Simulation summary

HgBa2Ca2Zn3O8 (P4/mmm) (+0.8% uniaxial strain along [100]) was studied in PET-OMAD-S (machine-learned potential), where its volume equals 15.1 Å³ per atom.
Ni2Cu3 (C2/m) (-3% axial strain in the [100] direction) was studied in EAM (force field), where its volume equals 11.4 Å³ per atom.
RuCo4Si10 (C2/m) (under an applied pressure of 4 GPa) was studied in PBE, where its volume equals 12.9 Å³ per atom.
cubic SrTiO3 (+1% axial strain in the [001] direction) was studied in PBEsol+U, where its volume equals 11.9 Å³ per atom. Experimentally, unstrained SrTiO3 (Pm-3m) has a volume of 11.91 Å³/atom (diffraction).
HfSiO4 (P-4m2) (under an applied pressure of 20 GPa) was studied in PBE, where its volume equals 9.3 Å³ per atom. In the lab, HfSiO4 (I41/amd) at ambient pressure shows a volume of 10.73 Å³/atom (diffraction).
Within PBE, MnFe4Co3 (Cmm2) (-0.75% biaxial strain in the (001) plane) is found to have a volume of 11.3 Å³ per atom.
Within PBEsol, rock salt LaS (Fm-3m) is found to have a volume of 24.8 Å³ per atom. Experiment gives it a volume of 25.08 Å³/atom (diffraction).
AgMnO2 (P6_3/mmc) was studied in PET-OMat-S (machine-learned potential) (remark: not the ground state), where its volume equals 13.0 Å³ per atom.
TiPdSi2 (P21/m) (+2.4% biaxial strain in the (100) plane) was studied in PBEsol, where its volume equals 15.0 Å³ per atom.
Within MEAM (force field), C3Si2 (R3m) (-2% (11-20) biaxial strain) is found to have a volume of 8.5 Å³ per atom.
AgInCuSn (Pm) was studied in PET-OMat-S (machine-learned potential), where its volume equals 21.1 Å³ per atom.
trigonal Se (+2.4% (0001) biaxial strain) was studied in PBE+D3(BJ), where its volume equals 25.3 Å³ per atom. When unstrained Se (P3121) is measured, the volume is 27.26 Å³/atom (diffraction).
Within PBE+D3(BJ), CrVS4 (P-6m2) (+0.75% (0001) biaxial strain) is found to have a volume of 16.1 Å³ per atom.
CoNiGeSi (P4mm) was studied in PET-OMat-S (machine-learned potential), where its volume equals 12.3 Å³ per atom.
Within PBE, RbSrLaMoO6 (F-43m) is found to have a volume of 16.0 Å³ per atom.
Within MACE-MPA-0 (machine-learned potential), RuCo (C2/m) is found to have a volume of 12.3 Å³ per atom.
TiMoN (I-4m2) (-1% axial strain in the [001] direction) was studied in PET-MAD-S 1.6 (machine-learned potential), where its volume equals 11.9 Å³ per atom.
fcc Fe (Fm-3m) was studied in r2SCAN (remark: not the ground state; doubtful), where its volume equals 12.2 Å³ per atom. As measured, it has a volume of 11.58 Å³/atom (diffraction).
Within PBE, CaCu5 (P6/mmm) is found to have a volume of 15.5 Å³ per atom.
Pt3Ir5Si8 (Cm) was studied in PET-OMat-S (machine-learned potential), where its volume equals 14.8 Å³ per atom.
Within r2SCAN, MgHg2ZnO4 (Pmmm) (at 8 GPa) is found to have a volume of 11.9 Å³ per atom.
ordered W0.25Mo0.75N (P-6m2) was studied in MACE-MPA-0 (machine-learned potential), where its volume equals 9.9 Å³ per atom.
Within LDA, Cu4TiS4 (I-42m) (-3% (001) biaxial strain) is found to have a volume of 15.9 Å³ per atom.
Within SevenNet-l3i5 (machine-learned potential), Sr2ZrRuO6 (P4/mmm) is found to have a volume of 13.6 Å³ per atom.
Within PBEsol, ordered Rb0.5K0.5Cu (Fm-3m) (under an applied pressure of 2 GPa) is found to have a volume of 27.4 Å³ per atom.
IrNi3Si4 (Pmc21) was studied in SevenNet-l3i5 (machine-learned potential), where its volume equals 12.9 Å³ per atom.
Within PBE+D3(BJ), TaMoS2Se2 (P3m1) is found to have a volume of 19.2 Å³ per atom.
Ta2O5 (Pbam) was studied in LDA, where its volume equals 16.7 Å³ per atom. As measured, Ta2O5 (Pmmm) has a volume of 12.73 Å³/atom (diffraction).
InGaAl2N4 (Pmm2) was studied in LDA, where its volume equals 11.6 Å³ per atom.
Within PBEsol, ordered Ta0.5Nb0.5I4 (P422) is found to have a volume of 43.9 Å³ per atom.
InGaAlP3 (Cm) (-3% axial strain in the [010] direction) was studied in GFN1-xTB (tight binding), where its volume equals 22.8 Å³ per atom.
NbOF2 (P4/mmm) was studied in PBE, where its volume equals 16.5 Å³ per atom.